Computed values

crystal  space group  case  experimental value  theory  remark  result
monoclinic MnFe₃B₄  Pm  +1% biaxial strain in the (001) plane  -  PET-OMat-S (machine-learned potential)  -  energy relative to the unstrained cell 2.220 meV/atom; mean in-plane stress, positive in tension 4.371 GPa
cubic potassium silicofluoride  -  -0.8% uniaxial strain along [001]  unstrained K2SiF6 (Fm-3m): volume 14.99 Å³/atom (diffraction)  DFT (PBE)  -  volume 16 Å³/atom
monoclinic Pt₄GeSi₃  Pm  -  -  DFT (PBE)  doubtful: it includes the strain energy of another functional's geometry  formation energy -0.6 eV/atom
orthorhombic WMo₃Te₈  Imm2  -2.4% biaxial strain in the (010) plane  -  r2SCAN+rVV10  -  calculated smallest direct gap 0.910 eV
orthorhombic MnPdNi₂  Pmmm  -  -  PET-OMat-S (machine-learned potential)  -  formation energy -0.1 eV/atom
tetragonal LuNi₄P₂  P4₂/mnm  +1.5% biaxial strain in the (100) plane  -  DFT (r2SCAN)  -  volume 13 Å³/atom
rhombohedral AlInGa₂O₆  R3  -  -  hybrid DFT (HSE06)  -  calculated band gap 4.4 eV
rhombohedral NbBGe₂  R3m  at 20 GPa  -  DFT (PBEsol)  -  density of states within about 0.2 eV of the Fermi level 0.315 states/eV per atom; mean Fermi velocity 6.687 10⁵ m/s